Calculated properties

formula  space group  case  method  remark  volume [Å³/atom]  experiment
La<sub>2</sub>GeBr<sub>2</sub>  P-3m1  -  MACE-MPA-0+D3(BJ) (machine-learned potential)  -  32.2  -
MnVB<sub>6</sub>  Cm  -  HSE06  -  7.6  -
Mg<sub>2</sub>Pb<sub>3</sub>Se<sub>3</sub>S<sub>2</sub>  Imm2  uniaxial strain ε = +1.5% along [100]  SevenNet-0 (machine-learned potential)  -  25.5  -
C<sub>9</sub>H<sub>14</sub>Cl<sub>6</sub>N<sub>2</sub>O<sub>4</sub>  P2<sub>1</sub>  -  rVV10  -  11.6  volume 12.39 Å³/atom (293 K, diffraction)
TiSb<sub>2</sub>O<sub>6</sub>F<sub>2</sub>  P-3m1  -  rev-vdW-DF2  -  14.2  -
TiW<sub>2</sub>CrN<sub>4</sub>  P3m1  ordering with P3m1 symmetry, 9% of pairs unlike  PET-OMat-S (machine-learned potential)  -  9.8  -
TiCr2AlC2  P63/mmc  at 5 GPa  r²SCAN  doubtful  11.0  -
YPdSi  P6<sub>3</sub>/mmc  -  PBEsol  -  18.8  -